Calculated properties

wurtzite indium phosphide, (10-10) face, 10.8 Å thick layer by DFT (PBE) -> theoretical energy band gap 0.96 eV; vs observed: InP (P63mc): band gap 1.42 eV (nanostructure, 300 K, photoluminescence)
cubic tin disulfide (SnS2) (Fd-3m, no. 227) by HSE06@PBE -> theoretical energy band gap 1.97 eV; vs observed: SnS2 (2H): band gap 2.18 eV
orthorhombic V2RuCoGe2 (Pmn2_1, no. 31) by PW91 -> theoretical energy band gap 0.00 eV
C40 niobium digermanide, (0001) face, 9.1 Å thick layer by DFT (r2SCAN) -> theoretical energy band gap 0.00 eV; vs observed: bulk NbGe2 (CrSi2 type, P6222): band gap 0 eV (metallic, no gap)
trigonal ordered Cd0.5Hg0.5S (P3m1, no. 156), (11-20) face, 8.3 Å thick layer by hybrid DFT (HSE06) -> theoretical energy band gap 2.32 eV
Ge2Si3 (C2/m), (100) surface, 11.4 Å film, hydrogen-capped by HSE06@PBE -> theoretical energy band gap 1.72 eV
monoclinic KO3Cl, (010) face, 8.4 Å thick layer by HSE06@PBE -> theoretical energy band gap 6.73 eV; vs observed: bulk KO3Cl (P21/m): band gap 8.0 eV (reflection and photoemission yield spectra)
ZrO2, (100) film, about 10 Å thick, with Se for the outermost O by HSE06@PBE -> theoretical energy band gap 1.68 eV
potassium bismuth sulfide (KBiS2), thin (11-20)-oriented layer, around 10 angstroms thick, outermost potassium swapped out for sodium by HSE06@PBE -> theoretical energy band gap 1.73 eV
rhombohedral Cu5Zn2 (R-3m, no. 166) by DFT (r2SCAN) -> theoretical energy band gap 0.00 eV
thortveitite (scandium disilicate) (C2/m, no. 12), (110) face, 5.1 Å thick layer by DFT (PBEsol) -> theoretical energy band gap 3.74 eV
orthorhombic NaLiBa5CaN2 (Amm2, no. 38) by PBE+D3(BJ) -> theoretical energy band gap 0.00 eV
monoclinic hafnium oxide (P2_1/c, no. 14), (010) face, 5.2 Å thick layer by HSE06@PBE -> theoretical energy band gap 3.43 eV; vs observed: bulk HfO2 (monoclinic, P21/c): band gap 5.7 eV
rhombohedral MnBi2S4 (R-3m, no. 166), 2D form, 2L by DFT-LDA -> theoretical energy band gap 0.71 eV
rock-salt thorium mononitride (Fm-3m, no. 225), (001) face, 5.1 Å thick layer by DFT (PBEsol) -> theoretical energy band gap 0.00 eV
InGa3Al2N6 (Cm) by DFT (PBE) -> theoretical energy band gap 1.62 eV
rhombohedral GeTiO3 (R-3, no. 148), 2D form, 1L nanosheet by MS2 -> theoretical energy band gap 2.09 eV
hexagonal rubidium magnesium chloride (RbMgCl3) (P6_3/mmc, no. 194) by hybrid DFT (HSE06) -> theoretical energy band gap 6.27 eV
chalcopyrite MgSnAs2 by hybrid DFT (HSE06) -> theoretical energy band gap 1.08 eV
sinoite (disilicon dinitride oxide) by PBE+D2 -> theoretical energy band gap 4.94 eV
orthorhombic TaVN2 (Imm2, no. 44) by DFT-LDA -> theoretical energy band gap 0.00 eV
Sr (Im-3m), (110) surface, 13.2 Å film by DFT (PBEsol) -> theoretical energy band gap 0.00 eV; vs observed: bulk Sr (Fm-3m): band gap 0 eV (a metal, no gap)
rhombohedral ordered Cd0.5Zn0.5Te (R3m, no. 160), (11-20) face, 8.9 Å thick layer by PBE0@PBE -> theoretical energy band gap 3.07 eV
iron monosilicide (FeSi), thin (10-10)-oriented layer, around 7 Å in thickness by vdW-DF-cx -> theoretical energy band gap 0.00 eV
Ta3NbN4 (C2) by rSCAN -> theoretical energy band gap 0.61 eV
orthorhombic lutetium tantalate (LuTaO4) (Cmmm, no. 65) by mBJ -> theoretical energy band gap 3.89 eV
rhombohedral ordered GaP0.2As0.8 (R3m, no. 160), (11-20) face, 8.1 Å thick layer by DFT-LDA -> theoretical energy band gap 1.05 eV; vs observed: bulk GaP0.2As0.8 (alloy, F-43m): band gap 1.65 eV (300 K, direct, electroreflectance)
wurtzite CdTe (P63mc), (11-20) surface, 9.2 Å film by SCAN -> theoretical energy band gap 1.96 eV; vs observed: CdTe (P63mc): band gap 1.47 eV (film, UV-Vis absorption)
rhombohedral BAlP2 (R3m, no. 160), (11-20) face, 5.3 Å thick layer by revTPSS -> theoretical energy band gap 0.63 eV
ferroelectric lithium tantalate (R3c, no. 161) by DFT (PBEsol) -> theoretical energy band gap 3.63 eV; vs observed: band gap 4.7 eV
Sc2InAlN4 (P3m1), (11-20) surface, 8.7 Å film by HSEsol -> theoretical energy band gap 2.41 eV
rhombohedral CdHgSSe (R3m, no. 160), (11-20) face, 8.4 Å thick layer by DFT-LDA -> theoretical energy band gap 0.90 eV